Computed values

PBEsol run on Bi1 Ca2 K2 Sb1 in P4mm, #99 finished: computed minimum vertical band gap = 1.369 eV
GW (G0W0 from r2SCAN) run on AgHgSI in Pmma, +2.4% biaxial strain in the (001) plane finished: computed minimum vertical band gap = 2.503 eV
HSE06+D3 run on As1 Sb1 Se4 in P-1, #2 finished: computed minimum vertical band gap = 1.598 eV, hole eff. mass (directional harmonic avg.) = 1.185 mₑ
HSE06 run on Na4K2I5Cl in C2/m finished: computed minimum vertical band gap = 4.498 eV, hole eff. mass (directional harmonic avg.) = 0.981 mₑ
HSE06+D3 run on Al1 Ga3 Se3 Te1 in P3m1, #156, under an applied pressure of 2 GPa finished: computed minimum vertical band gap = 1.461 eV, hole eff. mass (directional harmonic avg.) = 0.292 mₑ
LDA run on InAl2As3 in Imm2, +2% uniaxial strain along [001] finished: computed minimum vertical band gap = 0.778 eV
DD-r2SCANH run on Al2 S1 Te2 in Imm2, #44 finished: computed minimum vertical band gap = 3.769 eV
GW (G0W0 from PBE) run on S2 Se2 Sn1 Zr1 in P3m1, #156, under biaxial strain of +2.4% in the (0001) plane finished: computed minimum vertical band gap = 1.922 eV
HSE06 run on F6 I1 Rb1 in R-3m, #166 finished: computed minimum vertical band gap = 5.072 eV, median optical excitation energy = 9.278 eV
PBEsol run on zinc-blende CdSe in F-43m finished: computed minimum vertical band gap = 0.475 eV; vs experimental value: band gap = 1.7 eV (zincblende, 300 K)
HSE06 run on Al3 As7 Ga1 In1 Y2 in Cm, #8 finished: computed minimum vertical band gap = 1.845 eV
r²SCAN run on O4 Ti1 Zr1 in P2_1, #4, shear strain of +3.38% between the [010] and [001] directions finished: computed minimum vertical band gap = 3.123 eV; vs experimental value: unstrained O4 Ti1 Zr1 (alloy, Pbcn): band gap = 3.65 eV (diffuse reflectance at room temperature)
TASK run on Ca4 O5 Zn1 in I4, #79, under biaxial strain of +1.5% in the (001) plane finished: computed minimum vertical band gap = 4.874 eV
HSE06 run on Hf3TiSe8, sheet finished: computed minimum vertical band gap = 0.926 eV
DSH run on Ga2 Te5 in I4/m, #87, under uniaxial strain of +3% in the [100] direction finished: computed minimum vertical band gap = 1.877 eV; vs experimental value: Ga2 Te5 (I4/m): smallest direct gap = 1.36 eV (film, optical absorption corrected for scattering)
HSE06+D3 run on C12H6N2O2S in P2_1/c, #14, under an applied pressure of 6 GPa finished: computed minimum vertical band gap = 2.922 eV, hole eff. mass (directional harmonic avg.) = 1.742 mₑ
PBEsol0 run on C3H9Br2IS in C2/c finished: computed minimum vertical band gap = 4.093 eV
HSE06 run on O4 Sn3 in P2_1/c, #14 finished: computed minimum vertical band gap = 3.050 eV
HSE06+D3 run on W3Se3S2Te in Cm finished: computed minimum vertical band gap = 1.845 eV, median optical excitation energy = 5.124 eV
PBEsol run on Co1 Cs1 S2 in R3m, #160, same cell size and shape as CsIrS2 finished: computed minimum vertical band gap = 0.722 eV
MN15 run on As1 Hg1 In1 Se1 in R3m, #160 finished: computed minimum vertical band gap = 1.000 eV
evGW@r2SCAN run on In2 S1 Se2 in R3m, #160, same cell size and shape as Sb2SSe2 finished: computed minimum vertical band gap = 1.421 eV
PBEsol run on F6 In2 Sn1 in Fm-3m, #225 finished: computed minimum vertical band gap = 3.054 eV
HSE06 run on Al1 Co2 Fe2 Ga1 Ti2 in P-4m2, #115, same cell size and shape as Ti2Fe2Ir2AlGa finished: computed minimum vertical band gap = 1.201 eV
r2SCAN+rVV10 run on N-Nb2O5, (100) biaxial strain, ε∥ = +3%, ε⊥ = 0 finished: computed minimum vertical band gap = 2.502 eV; vs experimental value: unstrained Nb2O5 (orthorhombic T-phase, Pbam): band gap = 3.42 eV (powder, UV-vis spectroscopy)
B3LYP run on Ge1 K2 Se4 Zn1 in P4/nbm, #125, same cell size and shape as Rb2ZnGeSe4 finished: computed minimum vertical band gap = 2.737 eV
DD-r2SCANH run on NaH6PO6 in P212121 finished: computed minimum vertical band gap = 10.30 eV
evGW0@r2SCAN run on cyclododecasulfur (S), (001) biaxial strain, ε∥ = +3%, ε⊥ = 0 finished: computed minimum vertical band gap = 4.264 eV
HSE06 run on Cs2 S1 Sr2 Te2 in C2/m, #12 finished: computed minimum vertical band gap = 3.369 eV, hole eff. mass (directional harmonic avg.) = 2.423 mₑ
evGW@r2SCAN run on C3H12BN in R3m, at 3 GPa finished: computed minimum vertical band gap = 10.93 eV
optB88-vdW run on Ca1 O7 Ti2 Zr1 in C2, #5 finished: computed minimum vertical band gap = 3.783 eV
rVV10 run on C36H32O4 in P-1, #2 finished: computed minimum vertical band gap = 3.307 eV